DFT results

Li2Ba2ZrSeS4 [C2/m] | hybrid DFT (HSE06) (remark: doubtful: it includes the strain energy of another functional's geometry) | energy of mixing from Li2Ba2ZrS5 and Li2Ba2ZrSe5 in the C2/m structure: 4.252 meV/atom
Co2MnNiB2 [Fmm2, orthorhombic], strained +1.5% in shear between [001] and [100] | MACE-MPA-0 (machine-learned potential) | lowest optical phonon at the zone centre (negative if imaginary): 138.2 cm⁻¹
ordered Sn0.5Ge0.5 [P-3m1, trigonal] | HLE17 | density of states within about 0.2 eV of the Fermi level: 0.157 states/eV per atom | mean Fermi velocity: 3.826 10⁵ m/s
CaCuP [P63/mmc, hexagonal] | HISS (remark: doubtful) | theoretical smallest direct gap: 1.864 eV
AgAl [P213, cubic] | SevenNet-l3i5 (machine-learned potential) (remark: without LO-TO splitting) | top optical phonon: 232 cm-1
Ga4Al3N7 [R3m, rhombohedral], constrained to the Sc4Al3N7 lattice | DFT-PBEsol (remark: without LO-TO splitting) | top optical phonon: 684 cm-1
Hf8Pd [I4/mmm, tetragonal], under 3 GPa | r2SCAN+SOC | volume: 20.4 Å³/atom
BaMg2Bi2 [I4/mmm] | PET-MAD-S 1.6 (machine-learned potential) | shear modulus (Hill average): 15.93 GPa | Young's modulus (Hill average): 40.83 GPa | elastic constant C11: 65.82 GPa | elastic constant C12: 12.65 GPa | elastic constant C13: 16.89 GPa | elastic constant C33: 56.24 GPa
VF5 (vanadium pentafluoride) [P4/n, tetragonal], under 6 GPa | vdW-DF2 | volume: 11.6 Å³/atom; vs lab value: VF5 (Pnma) at ambient pressure: volume = 14.16 Å³/atom (diffraction)
ordered Ba0.5Sr0.5Te [R-3m, rhombohedral], +3% uniaxial strain parallel to [11-20] | MACE-MPA-0 (machine-learned potential) | energy relative to the unstrained cell: 4.659 meV/atom | uniaxial stress, positive in tension: 1.219 GPa
Ga3NPSb [P3m1, trigonal], strained +2.25% in shear between [0001] and [11-20] | DFT-PBEsol | lowest optical phonon at the zone centre (negative if imaginary): 44.12 cm⁻¹
TiPd7 [I4/mmm], +1.2% biaxial strain in the (100) plane | GFN1-xTB (tight binding) | energy relative to the unstrained cell: 1.796 meV/atom | mean in-plane stress, positive in tension: 1.546 GPa
ZnZr2N [R3m, rhombohedral], constrained to the MgZr2N lattice | rSCAN | theoretical band gap: 0.00 eV
L10 NiFe, strained +1.2% in shear between [001] and [100] | DFT (LDA) | density of states within about 0.2 eV of the Fermi level: 0.743 states/eV per atom | mean Fermi velocity: 3.890 10⁵ m/s | spin polarisation near the Fermi level: -3.99 % | largest spin moment on one atom: 2.305 μB | energy relative to the unstrained cell: 0.747 meV/atom | shear stress: 1.945 GPa; vs lab value: unstrained Fe0.5Ni0.5 (alloy, Fm-3m): ordered moment = 2.6 μB (for Fe, neutron diffraction and magnetometry)
1T-platinum ditelluride, strained +0.75% in shear between [1-100] and [11-20] | DFT (r2SCAN) | density of states within about 0.2 eV of the Fermi level: 0.377 states/eV per atom | mean Fermi velocity: 5.082 10⁵ m/s | energy relative to the unstrained cell: 0.228 meV/atom | shear stress: 0.376 GPa
CaCu2Zn3 [P6/mmm] | DFT-PBEsol | bulk modulus: 87 GPa
ZnInF6 [R-3, rhombohedral] | DFT (LDA) | density of states within about 0.2 eV of the Fermi level: 0.953 states/eV per atom
SnTaNbSO5 [Cm, monoclinic] | DFT-PBEsol | mean electron mass: 0.95 m_e
CaCuF4 [P21/c, monoclinic] | DFT-PBEsol | net moment: 0.17 μB/atom
diyttrium carbide electride [R-3m, rhombohedral], under biaxial strain of -0.8% in the (0001) plane | DFT (LDA) (remark: without LO-TO splitting) | top optical phonon: 415 cm-1
Be3Mn3Se4Te2 [P3m1, trigonal] | hybrid DFT (HSE06) (remark: not the ground state; doubtful) | theoretical band gap: 0.68 eV
SiSn [P63mc] | hybrid DFT (HSE06) | lowest optical phonon at the zone centre (negative if imaginary): 30.94 cm⁻¹
Sr2H4SeS3 [Cm, monoclinic], -2% uniaxial strain parallel to [001] | HSE06+D3(BJ) | theoretical band gap: 4.12 eV
Mo3ZrSe8 [P-3m1] | DFT-PBEsol | density of states within about 0.4 eV of the Fermi level: 0.566 states/eV per atom
Sc2Si2S7 [C2/m] | DFT-PBEsol (remark: without LO-TO splitting) | top optical phonon: 529 cm-1
zinc-blende boron phosphide [F-43m, cubic], -2% uniaxial strain parallel to [110] | DFT-PBEsol | energy relative to the unstrained cell: 5.765 meV/atom | uniaxial stress, positive in tension: -8.072 GPa
TaZrC [P31m, trigonal] | hybrid DFT (HSE06) | density of states within about 0.2 eV of the Fermi level: 0.476 states/eV per atom
SrAg2Te2 [P-3m1, trigonal] | SCAN | volume: 28.9 Å³/atom
Zr3CuAu2Ga3Sn3 [P-1, triclinic] | HISS | theoretical band gap: 0.00 eV
GaAlPAs [R3m], -1% uniaxial strain along [0001] | PET-MAD-S 1.6+D3(BJ) (machine-learned potential) | volume: 21.1 Å³/atom
Cs3ReO4 [I-42m, tetragonal] | DFT (LDA) | elastic constant C13: 26.90 GPa | elastic constant C33: 32.24 GPa | elastic constant C44: 12.58 GPa | Poisson's ratio (Hill average): 0.340 | longitudinal speed of sound in a polycrystal: 2.933 km/s | transverse speed of sound in a polycrystal: 1.444 km/s
CuAlO2 (copper aluminum oxide) [R-3m, rhombohedral] | CAM-B3LYP | theoretical band gap: 5.84 eV